DFT results

Task: estimate the GGA-PBE result for SiGe (I-4m2).
Answer: formation energy 0.02 eV/atom

Q: What does r²SCAN give for ZrSc3N4 (Pm-3m)?
A: The bulk modulus B is 229 GPa.

Task: estimate the GGA-PBEsol result for FeCrSiGe (#4).
Answer: lattice parameter a 4.583 Å, cell length b 4.542 Å, unit-cell parameter c 4.587 Å, theoretical density 7.255 g/cc, mean nearest-neighbor separation 2.312 Å and ∠(a, c) of the conventional cell 91.22 °

Task: estimate the r2SCAN+rVV10 result for AlB2N3 (Fmm2) (at 2 GPa).
Answer: lattice parameter a 6.093 Å, cell length b 8.119 Å, unit-cell parameter c 4.655 Å, theoretical density 2.614 g/cc, mean nearest-neighbor separation 1.508 Å and minimum first-shell distance around Al 1.778 Å

Task: estimate the GFN1-xTB (tight binding) result for In$_{2}$PAs (#160) (ε$_{biax}$ = +1.2% in the (0001) plane).
Answer: strain energy 2.397 meV atom⁻¹ and mean biaxial stress (tension positive) 1.169 GPa

Q: What does r²SCAN give for Fe$_{4}$AsP (#11) (spin polarization neglected) (remark: doubtful: it includes the strain energy of another functional's geometry)?
A: The energy relative to the ferromagnetically initialized state is 403.9 meV per Fe atom.

Task: estimate the GGA-PBE result for SiNb$_{2}$N$_{3}$ (#164) (ε$_{biax}$ = -3.6% in the (0001) plane).
Answer: average volume per atom 9.3 Å³ per atom

Experimentally, In0.5Ga1.5O3 (alloy, monoclinic beta-Ga2O3 type (dominant), C2/m) has a band gap of 4.55 eV (film).
Q: What does mBJ give for InGa$_{3}$O$_{6}$ (#8)?
A: The calculated lowest direct band-gap energy E$_{dir}$ is 3.440 eV.